Calculated properties

[r2SCAN+rVV10] AlZrMoS5 (R3m) (remark: the magnetic order is undecided): maximum on-site magnetic moment = 0.19 Bohr magnetons, μ_0M_s = 0.02 T, absolute DOS spin polarization at EF = 33 %, energy of the lowest non-ferromagnetic order relative to the ferromagnetic state = 0.0 meV per magnetic atom
[r2SCAN] NiPd4Hg3 (P4/mmm) (remark: the magnetic order is undecided): maximum on-site magnetic moment = 0.97 Bohr magnetons, energy of the lowest non-ferromagnetic order relative to the ferromagnetic state = -0.8 meV per magnetic atom
[r2SCAN] full-Heusler Fe2HfSi: density ρ = 10.54 g/cm^3, decomposition energy ΔEd (compound minus competing phases) = 189 meV/atom, E_coh = 5.41 eV atom⁻¹
[r2SCAN+rVV10] Zn2TiTe4 (I-4): net spin moment = 0.00 Bohr magnetons per atom
[r2SCAN+rVV10] RhTaMoO7 (Cc): density ρ = 7.28 g/cm^3, decomposition energy ΔEd (compound minus competing phases) = 14 meV/atom, E_coh = 6.18 eV atom⁻¹
[r2SCAN] Zr3NbMo4N8(1 0 4) (Pm): surface energy per unit area = 2.07 J/m^2
[r2SCAN+U] CoRh2O4 (Fd-3m): maximum on-site magnetic moment = 2.48 Bohr magnetons, μ_0M_s = 0.00 T, energy of the lowest non-ferromagnetic order relative to the ferromagnetic state = -6 meV per magnetic atom [lab value: ordered moment 3.11 μB (cubic spinel, for Co, 4 K, neutron powder diffraction)]
[r2SCAN+U] Ni2TaO4 (P2/m): density ρ = 6.52 g/cm^3, decomposition energy ΔEd (compound minus competing phases) = 299 meV/atom
[r2SCAN] Na3MoN3 (C2/m): E_f = -0.48 eV atom⁻¹
[r2SCAN] Cs2PtAs2 (Cmcm): net spin moment = 0.00 Bohr magnetons per atom
[r2SCAN+rVV10] CuNiFeKrS4 (P1): E_f = -0.37 eV atom⁻¹
[a learned potential] LuTaRu4Sn2 (P4/mmm), pair: Lu Ta: minimum MLIP antisite pair formation energy (cells relaxed with the MLIP, not with DFT) = 0.15 eV, E(lowest other ordering) − E(crystal) from an ML potential (ML-relaxed cells without DFT relaxation, smallest cells only unless clearly negative in another) = -3 meV/atom
[r2SCAN+rVV10] PbTaS2 (P63/mmc): density ρ = 8.69 g/cm^3, E_coh = 5.42 eV atom⁻¹, density of states at the Fermi level = 0.288 per eV per atom
[r2SCAN+rVV10] (ClO2F)2·HF (P1): atomic volume = 14.3 A^3/atom
[r2SCAN+rVV10] Cu3InAlBi3 (P-1): density ρ = 8.85 g/cm^3, decomposition energy ΔEd (compound minus competing phases) = 37 meV/atom, E_coh = 3.37 eV atom⁻¹, density of states at the Fermi level = 0.29 per eV per atom
[r2SCAN] WMn (Pm-3m): atomic volume = 13.9 A^3/atom